Computed values

When an ordered Zr0.5Ti0.5O2(100) slab (No. 51) (slab thickness = 3.9 Å) is calculated with RPBE, the electron affinity is 4.08 eV.
We ran r²SCAN on a 2D sheet of MoSeTe (No. 164) (1L) (remark: doubtful) and found that its electron affinity is 4.29 eV.
In the lab, the (110) surface of GaP (F-43m) shows an electron affinity of 3.45 eV (single crystal, (110) face, cleaved surface, approximate preliminary value, photoemission). We ran r²SCAN on the (110) surface of zinc-blende GaP (F-43m) (5.8 Å film) and found that its electron affinity is 4.95 eV.
We ran SCAN on a scheelite-type NaO4I(001) slab (slab thickness = 8.8 Å) and found that its electron affinity is 5.96 eV.
When a sheet of InGaS2 (P-3m1) (1 layer) is calculated with HSE06@PBE (remark: doubtful), the electron affinity is 4.22 eV.
When an ordered Si0.5Ge0.25Sn0.25(11-20) slab (No. 156) (H-terminated 4.1 Å slab) is calculated with LDA, the electron affinity is 2.93 eV.
We ran PBEsol on a M'-YTaO4(010) slab (No. 13) (slab thickness = 16.3 Å) and found that its electron affinity is 3.52 eV.
We ran LDA on a Ge2SiN4(010) slab (No. 11) (slab thickness = 7.6 Å) and found that its electron affinity is 5.17 eV.
When SiO2 (amorphous) is measured, the electron affinity is 0.9 eV (300 K, approximate). When the (100) surface of low cristobalite (SiO2) (slab thickness = 5.0 Å) is calculated with HSE06, the electron affinity is 2.24 eV.
In the lab, SnS2 (P-3m1) shows an electron affinity of 4.16 eV (single crystal, 300 K, slight surface contamination, possible band bending, XPS and IPES). When a 2D sheet of 4H-SnS2 (No. 186) (3 monolayers) is calculated with HSE06@PBE, the electron affinity is 5.11 eV.
Experiment gives WS2 (R3m) an electron affinity of 3.62 eV (film, 1 layer, inverse photoemission with UPS). When a 2D sheet of WS2 (No. 194) (2 monolayers) is calculated with LDA, the electron affinity is 4.16 eV.
When an ordered In0.5Ga0.5N(010) slab (No. 26) (slab thickness = 17.5 Å) is calculated with PBE0@PBE, the electron affinity is 4.16 eV.
When a wurtzite BP(10-10) slab (slab thickness = 8.3 Å) is calculated with PBE, the electron affinity is 4.43 eV.
We ran r2SCAN+D3(BJ) on a sheet of HfSSe (C2/m) (2 layers) and found that its electron affinity is 5.11 eV.
When the (11-20) surface of Al3PAs2 (P3m1) (7.9 Å film) is calculated with r2SCAN+D3(BJ), the electron affinity is 4.28 eV.
We ran PBE on a chalcopyrite CuAlSe2(110) slab (slab thickness = 7.9 Å) and found that its electron affinity is 3.70 eV.
We ran PBEsol on a zinc-blende Si0.5Ge0.5(110) slab (H-terminated 5.9 Å slab) and found that its electron affinity is 3.25 eV.
We ran RPBE on the (010) surface of Ge2SSe (Cm) (9.6 Å film) and found that its electron affinity is 3.92 eV.
We ran PBE on a 2D sheet of ordered InTe0.75S0.25 (remark: doubtful) and found that its electron affinity is 4.28 eV.
We ran HSE06@PBE on an YNbO4(010) slab (No. 44) (slab thickness = 6.6 Å) and found that its electron affinity is 2.33 eV.
When a GaAl5N6(10-10) slab (No. 157) (slab thickness = 14.1 Å) is calculated with PBE+D3, the electron affinity is 2.94 eV.
We ran PBE on the (0001) surface of geikielite (MgTiO3) (slab thickness = 9.4 Å) and found that its electron affinity is 2.02 eV.
When a sheet of H3OCl is calculated with PBE, the electron affinity is 2.04 eV.
We ran PBE0@PBE on a Sr2HfO4(010) slab (No. 55) (slab thickness = 15.5 Å) and found that its electron affinity is 0.89 eV.
We ran PBE+D3(BJ) on a 2D sheet of GaAlO3 (No. 160) (1L) (remark: doubtful) and found that its electron affinity is 6.88 eV.
We ran HSE06 on a phenacite-type Ge3N4(0001) slab (slab thickness = 6.2 Å) and found that its electron affinity is 4.85 eV.
When a 2D sheet of Hf2ZrS6 (No. 12) (2 monolayers) is calculated with PBE+D3(BJ), the electron affinity is 5.27 eV.
We ran PBE on the (100) surface of SiGe5 (I-4m2) (6.0 Å film, hydrogen-capped) and found that its electron affinity is 3.16 eV.
In experiments on ZnO (wurtzite, P63mc), the electron affinity is 4.35 eV. When a rock-salt ZnO(001) slab (slab thickness = 10.7 Å) is calculated with PBE, the electron affinity is 4.59 eV.
We ran LDA on a Cd3S2Se(11-20) slab (No. 164) (slab thickness = 7.7 Å) and found that its electron affinity is 5.23 eV.
We ran PBE+D3(BJ) on a 2D sheet of Bi2Sb4Se3Te6 (No. 12) (2 monolayers) and found that its electron affinity is 4.42 eV.
When a CdHfO3(11-20) slab (No. 161) (slab thickness = 5.5 Å) is calculated with r²SCAN, the electron affinity is 3.65 eV.